* ordered Ge0.75Si0.25 (P2_1/m), +2% biaxial strain in the (001) plane, other dimensions held: HSE06 hybrid DFT computed band gap Eg 0.41 eV
* TiWMo2Co12 (P-6m2): EAM (force field) mean atomic volume 12.3 Å³ per atom
* SrGaSiH (P3m1), -1.2% biaxial strain in the (10-10) plane: MS2 energy relative to the unstrained structure 2.262 meV atom⁻¹, average in-plane normal stress (+ tensile, − compressive) -1.456 GPa
* KAuH3 (I4/mmm): DFT (PBEsol) computed minimum direct energy gap 1.214 eV
* NaCl-type magnesium telluride, +0.5% uniaxial strain along [001]: HSE06 hybrid DFT strong-absorption onset (α = 10 μm⁻¹) 3.155 eV, R at 589 nm 25.11 %, refractive index at a wavelength of 589 nm 3.009, Im(ñ) at 589 nm 0.000, refractive index at a wavelength of 193 nm 2.003, Im(ñ) at 193 nm 2.710
* Ta5Cu3 (P4/mmm): PET-OMAD-S (machine-learned potential) K0 182 GPa
* ThCr2Si2-type BaCu2S2, -1.5% uniaxial strain along [110]: DFT (PBEsol) computed minimum direct energy gap 0.281 eV; vs expt.: unstrained BaCu2S2 (α, Pnma): band gap = 2.3 eV
* Sc4O (Cmce), +2.4% shear strain between [001] and [010]: r2SCAN meta-GGA mean nearest-neighbor separation 2.236 Å, smallest first-neighbour distance of scandium 2.222 Å, longest center-to-vertex distance in the Sc coordination polyhedron 2.260 Å
* Ba2LaAcO4Cl2 (Amm2): HSE06 hybrid DFT formation energy -3.08 eV atom⁻¹
* Ni3Zn (I4/mmm): DFT (PBEsol) magnetization M 0.26 μB/atom
* MgBeZn4S6 (Cm), +1% uniaxial strain along [100]: EV93 computed minimum direct energy gap 3.296 eV
* tetragonal zircon BiVO4 (I41/amd), -2.4% biaxial strain in the (001) plane: PET-OMat-S (machine-learned potential) energy relative to the unstrained structure 10.38 meV atom⁻¹, average in-plane normal stress (+ tensile, − compressive) -4.895 GPa
* VWB4 (Pmmm), +1% uniaxial strain along [100]: HSE06 hybrid DFT DOS near EF (about ±0.2 eV) 0.307 states/eV per atom, energy relative to the unstrained structure 1.591 meV atom⁻¹, uniaxial stress (+ tensile, − compressive) 6.048 GPa
* ZrV2SeS5 (Cm): HSE06 hybrid DFT largest on-site spin moment 1.292 Bohr magnetons
* MgYPd (P-62m): MS1 DOS near EF (about ±0.2 eV) 0.770 states/eV per atom
* diiron silicide (P-62m): TM DOS near EF (about ±0.2 eV) 0.514 states/eV per atom, spin polarization near the Fermi level -48.54 %, largest on-site spin moment 2.249 Bohr magnetons
* Na2SnCl4I2 (I4/mmm): DFT (PBEsol) (remark: doubtful) direction-averaged hole mass mh (harmonic mean) 1.235 m0
* Ni2PdSn (Ama2), at 4 GPa: DFT (PBEsol) computed band gap Eg 0.00 eV
* Pd6AuCu2Sn3 (Pmmm), -0.75% biaxial strain in the (010) plane: DFT-LDA DOS near EF (about ±0.4 eV) 0.453 states/eV per atom
* C2H5Cl (P2_1/c): rVV10 lowest zone-center optical phonon frequency (negative if imaginary) 26.45 cm-1
* Pt2GeSi2 (P6_3/mmc): DFT-LDA mean atomic volume 16.0 Å³ per atom
* Na2GaI3 (C2/m), C2/m order: DFT-LDA (remark: doubtful: it includes the strain energy of another functional's geometry) relative energy E_rel (reference: Immm ordering) 2.649 meV atom⁻¹
* V5Pd (P4/mmm), +0.8% biaxial strain in the (001) plane: DFT (PBEsol) mean atomic volume 13.4 Å³ per atom
* ordered K0.5Na0.5TaO3 (Amm2): DFT (PBEsol) lowest zone-center optical phonon frequency (negative if imaginary) 40.43 cm-1, mean clamped-ion dielectric constant 5.409, directionally averaged long-wavelength refractive index 2.326
* Co3FePdNi3 (P4mm): HSE06 hybrid DFT formation energy -0.14 eV atom⁻¹
* La2MnZnAs2S2 (P-4m2), -0.5% biaxial strain in the (100) plane: HSE06 hybrid DFT magnetization M 0.00 μB/atom
* LiIrSi2O6 (R3): DFT (PBEsol) electron effective mass m* 0.67 m0
* Cd2Zn2Se3Te (C2): DFT (PBEsol) electron effective mass m* 0.07 m0
* K2PdSe2 (Immm): DFT (PBEsol) computed band gap Eg 0.76 eV
* CoAu3Al4 (P-3m1): DFT-LDA (remark: without LO-TO splitting) ω_max(Γ) 292 cm-1
* tantalum phosphide (I4_1md): HISS computed band gap Eg 0.00 eV; vs expt.: band gap = 0 eV (metallic, no gap)
* CaTlInPbCl6 (R3): PET-OMat-S (machine-learned potential) (remark: without LO-TO splitting) ω_max(Γ) 231 cm-1